{"formula": "Nb1 O4 Ti1", "sg": "P4/mmm", "case": "uniaxially strained by +1.6% along [001]", "xc": "LAK", "net magnetic moment [μB per atom]": 0.17}
{"formula": "O2 Si1", "sg": "Cc", "xc": "r²SCAN", "calculated band gap [eV]": 6.34, "experimental value": "O2 Si1 (phase not stated): band gap 9.0 eV (300 K)"}
{"formula": "Mg4SnSiO8", "sg": "P3m1", "xc": "HSE06@PBE", "calculated smallest direct gap [eV]": 4.788}
{"formula": "rock-salt TiC", "sg": "Fm-3m", "case": "-1% uniaxial strain along [001]", "xc": "GGA-PBE", "density of states within about 0.2 eV of the Fermi level [states/eV per atom]": 0.151, "mean Fermi velocity [10⁵ m/s]": 5.619, "energy relative to the unstrained cell [meV/atom]": 1.560, "uniaxial stress, positive in tension [GPa]": -4.854}
{"formula": "Co1 Cs6 Fe1 O5", "sg": "Cm", "xc": "PBE+U", "largest spin moment on one atom [μB]": 3.650}
{"formula": "Ru2 Ta1 Ti1", "sg": "P4/mmm", "case": "(001)-plane biaxial strain: -0.5%", "xc": "r²SCAN", "volume [Å³ per atom]": 15.0}
{"formula": "Bi2MnFeO6", "sg": "R3", "xc": "GGA-PBE", "volume [Å³ per atom]": 12.3}
{"formula": "zinc-blende GaBi", "sg": "F-43m", "xc": "LDA", "remark": "without LO-TO splitting", "highest zone-center phonon frequency [cm⁻¹]": 188}
{"formula": "As1 P1 Ta2", "sg": "Imm2", "xc": "PBE+SOC", "density of states within about 0.2 eV of the Fermi level [states/eV per atom]": 0.128}
{"formula": "SnSi5", "sg": "P3m1", "xc": "PET-OMat-S (machine-learned potential)", "lowest optical phonon at the zone centre (negative if imaginary) [cm⁻¹]": 66.29}
{"formula": "WHfS4", "sg": "P-3m1", "case": "on the lattice of WMoS4", "xc": "r²SCAN", "density of states within about 0.4 eV of the Fermi level [states/eV per atom]": 0.110}
{"formula": "Mg2 N4 Si1 Sn1", "sg": "I-4", "case": "(001)-plane biaxial strain: -2%", "xc": "PBE+D3", "hole mass (harmonic mean over directions) [m_e]": 1.195}
{"formula": "Bi2 Pb1 Se4", "case": "free-standing 2D crystal, +3% in-plane uniaxial strain perpendicular to the shortest lattice vector, other dimensions fixed", "xc": "SCAN", "mean electron effective mass [electron masses]": 0.12}
{"formula": "Re2 Sn1 Te8 W1", "sg": "Pm", "case": "4 GPa", "xc": "LDA", "density of states within about 0.4 eV of the Fermi level [states/eV per atom]": 0.556}
{"formula": "Mo3 Se3 Te5 Ti1", "sg": "P3m1", "case": "(0001)-plane biaxial strain: -3%", "xc": "rev-vdW-DF2", "density of states within about 0.4 eV of the Fermi level [states/eV per atom]": 0.371, "mean in-plane stress, positive in tension [GPa]": -4.611}
{"formula": "Zr3Si3N8", "sg": "C2", "xc": "GGA-PBE", "remark": "doubtful: it includes the strain energy of another functional's geometry", "formation energy [eV per atom]": -1.17}
{"formula": "MnCl2", "sg": "P-3m1", "case": "on the lattice of NiCl2", "xc": "rev-vdW-DF2", "lowest optical phonon at the zone centre (negative if imaginary) [cm⁻¹]": 155.6}
{"formula": "InGa3AlN5", "sg": "Imm2", "xc": "GGA-PBE", "volume [Å³ per atom]": 12.3}
{"formula": "Al4 Fe1 Hg1 Se8", "sg": "F-43m", "xc": "r2SCAN+rVV10", "net magnetic moment [μB per atom]": 0.29}
{"formula": "Mg3SSeTe", "sg": "P3m1", "xc": "rev-vdW-DF2", "remark": "doubtful: it includes the strain energy of another functional's geometry", "formation energy [eV per atom]": -1.13}
{"formula": "In1 P1", "xc": "r²SCAN", "remark": "without LO-TO splitting", "highest zone-center phonon frequency [cm⁻¹]": 296, "experimental value": "highest zone-centre phonon 306.9 cm⁻¹ (zinc blende (B3), confocal micro-Raman)"}
{"formula": "Ge1 S1", "case": "free-standing 2D crystal, in-plane strain: +2%, biaxial", "xc": "HSE06@PBE", "ionization potential [eV]": 5.63}
{"formula": "TaZn2", "sg": "Fd-3m", "xc": "MACE-MPA-0 (machine-learned potential)", "lowest optical phonon at the zone centre (negative if imaginary) [cm⁻¹]": 102.4}
{"formula": "Fe1 Mn1 Pt6", "sg": "P4/mmm", "case": "biaxially strained by +3% in the (001) plane, cell otherwise fixed", "xc": "PET-OMat-S (machine-learned potential)", "energy relative to the unstrained cell [meV/atom]": 34.13, "mean in-plane stress, positive in tension [GPa]": 11.53}
{"formula": "Mo1 Se6 W1", "sg": "P4/mmm", "xc": "PET-MAD-S 1.6 (machine-learned potential)", "elastic constant C44 [GPa]": 10.42}
{"formula": "Co1 Cu1 Sn2 Ti2", "sg": "P3m1", "xc": "GGA-PBEsol", "formation energy [eV per atom]": -0.36}
{"formula": "Li2PtPdZn4", "sg": "R-3m", "xc": "MACE-MPA-0 (machine-learned potential)", "bulk modulus [GPa]": 90}
{"formula": "Lu1 O3 Y1", "sg": "P3m1", "xc": "GGA-PBEsol", "lowest optical phonon at the zone centre (negative if imaginary) [cm⁻¹]": 120.6}
{"formula": "Al1 B1 N2", "sg": "P-6m2", "case": "2 GPa", "xc": "PBE+D3(BJ)", "change in volume [%]": -6.249}
{"formula": "Ge1 O1", "sg": "Cmc21", "xc": "GW (G₀W₀@PBE)", "calculated band gap [eV]": 2.46}
{"formula": "C1 Hf1 Se1 Zr1", "sg": "R3m", "xc": "SevenNet-0 (machine-learned potential)", "bulk modulus [GPa]": 145}
{"formula": "Cs2 Pt3 S2 Se2", "sg": "Fmm2", "case": "+3% uniaxial deformation along [100], cell otherwise fixed", "xc": "GGA-PBEsol", "hole mass (harmonic mean over directions) [m_e]": 1.026, "energy relative to the unstrained cell [meV/atom]": 4.422, "uniaxial stress, positive in tension [GPa]": 1.699}